Computed values

rhombohedral LiAl2NbO6 [R3, no. 146] / HSE / volume: 9.4 Å³ per atom
tetragonal NiIr7 [I4/mmm, no. 139] / SG4 (remark: without LO-TO splitting) / highest zone-center phonon: 215 cm⁻¹
monoclinic C4H6O2 [P2_1/c, no. 14], pressurized to 1.5 GPa / rVV10 / volume: 7.7 Å³ per atom; vs experiment: C4H6O2 (P21/c) at ambient pressure: volume = 8.96 Å³/atom (180 K, diffraction)
trigonal SnMo3S2Te6 [P3m1, no. 156] / SevenNet-l3i5 (machine-learned potential) (remark: doubtful: it includes the strain energy of another functional's geometry) / formation energy: -0.29 eV per atom